Simulation summary

At the r2SCAN level, rock-salt ScSb (space group Fm-3m) shows a formation energy of -1.1 eV per atom. Experiment gives it a formation enthalpy of -224 kJ/mol, or -1.161 eV/atom (298 K, direct synthesis calorimetry).
According to r2SCAN+rVV10, ordered InSb0.125As0.875 (space group F-43m, No. 216) has a shear modulus of 27 GPa and a Young's modulus of 71 GPa.
According to r2SCAN, LaMn2NTe2 (space group Pmmn, No. 59) has a bulk modulus of 50 GPa.
At the G0W0 from PBEsol level, F3Nb2O3 (space group R-3m, No. 166) (start: PBEsol) shows a quasiparticle weight Z at the Fermi level by G0W0 from PBEsol of 0.59, a narrowing of the bands at the Fermi level by G0W0 from PBEsol of 10 % and an occupied bandwidth by G0W0 from PBEsol of 0.46 eV.
According to r2SCAN+D4, the orthorhombic GeSe(100) surface has a surface energy of 0.2 J/m².
According to r2SCAN, CaHf2N3 (space group C2/m, No. 12) has a magnetic moment of 0.0 μB per atom.
At the r2SCAN level, the Co2Fe6Mn(40-1) surface (space group C2/m, No. 12) shows a surface energy of 2.6 J/m².
According to r2SCAN, BiKP2S6 (space group R3, No. 146) has a magnetic moment of 0.0 μB per atom.
At the r2SCAN, for the best-conducting or the mean polarisation level, CuOPbTe (space group P4/nmm, No. 129) shows an energy of the lowest plasmon for the best-conducting or the mean polarisation of 1.85 eV.
At the PBEsol, of the electrons alone, at long wavelengths level, LiGaTiSiO6 (space group Cm) shows a refractive index of 2.152 and a birefringence of 0.279.
At the r2SCAN+rVV10 level, the GeS(0001) surface (space group R-3m, No. 166) shows an ionization energy of 4.7 eV. Measurements on GeS (orthorhombic layered, Pnma) find an ionisation energy of 5.74 eV (XPS).
At the r2SCAN level, GaN (space group P6_3cm, No. 185) shows a magnetic moment of 0.0 μB per atom.